{"formula": "B2 RuAl", "sg": "Pm-3m", "case": "+1% biaxial strain in the (001) plane", "xc": "PBEsol", "mean atomic volume [Å³/atom]": 13.3, "lab value": "unstrained RuAl (Pm-3m): volume 13.39 Å³/atom (diffraction)"}
{"formula": "TaSeS", "case": "free-standing 2D crystal", "xc": "r²SCAN+SOC", "remark": "doubtful", "WF [eV]": 5.60}
{"formula": "ScYAl2As4", "sg": "I4/mmm", "xc": "PBE", "near-Fermi-level density of states (DOS, window half-width ≈ 0.2 eV) [states/eV per atom]": 0.261}
{"formula": "PbCd2F6", "sg": "I4/mmm, #139", "xc": "PBE", "formation energy per atom [eV/atom]": -2.21}
{"formula": "Pb3Zr2TiO9", "sg": "Pm", "case": "+2% biaxial strain in the (001) plane", "xc": "PBEsol", "mean atomic volume [Å³/atom]": 14.1}
{"formula": "NbN", "sg": "Fm-3m, #225", "xc": "MS2", "average Fermi velocity [10⁵ m/s]": 9.118}
{"formula": "delta-MoN", "sg": "P63mc", "case": "+2% biaxial strain in the (0001) plane", "xc": "PBE", "remark": "doubtful: the average over energy may be far from the value at the Fermi level itself, and can even change the other way", "near-Fermi-level density of states (DOS, window half-width ≈ 0.4 eV) [states/eV per atom]": 0.395}
{"formula": "wurtzite AlP", "sg": "P63mc", "case": "-1% uniaxial strain along [1-100]", "xc": "BLYP", "frequency of the lowest Γ-point optical mode (negative values denote imaginary frequencies) [1/cm]": 113.0}
{"formula": "Ta3TiC4", "sg": "Pmmm, #47", "xc": "PET-MAD-S 1.6 (machine-learned potential)", "mean atomic volume [Å³/atom]": 10.9}
{"formula": "Ba2CdHgSe4", "sg": "Pmn21", "case": "on the lattice of Ba2CdHgS4", "xc": "HSE06@PBE", "calculated minimum direct band gap [eV]": 1.835}
{"formula": "KH2PO3S", "sg": "Cm", "xc": "HSE06@PBE", "calculated minimum direct band gap [eV]": 6.055}
{"formula": "ZrPtSe4", "sg": "P-3m1", "xc": "PBE+D3(BJ)", "mass density [g/cm³]": 7.519, "average nearest-neighbor distance [Å]": 2.601, "unit-cell parameter a [Å]": 3.741, "unit cell dimension c [Å]": 21.95, "mean bond length between the Zr site and its 6 nearest neighbours [Å]": 2.689}
{"formula": "Al4B2N3Sb3", "sg": "P3m1, #156", "case": "in the unit cell of Al4B2N3As3", "xc": "revTPSS", "calculated band gap [eV]": 0.00}
{"formula": "TaMo2N3", "sg": "P-3m1, #164", "case": "(10-10) plane strained biaxially by +0.75%", "xc": "PET-OMat-S (machine-learned potential)", "E_strained − E_unstrained [meV per atom]": 2.541, "average in-plane normal stress (+ tensile, − compressive) [GPa]": 5.153}
{"formula": "Pb5Ge2Si5", "sg": "P3m1, #156", "xc": "LDA", "mean atomic volume [Å³/atom]": 26.1}
{"formula": "CoCrO4", "sg": "Cmcm, #63", "xc": "PBEsol", "near-Fermi-level density of states (DOS, window half-width ≈ 0.4 eV) [states/eV per atom]": 0.491, "spin polarization around the Fermi energy [%]": 24.39, "largest local spin magnetic moment μ_spin [μB]": 0.369}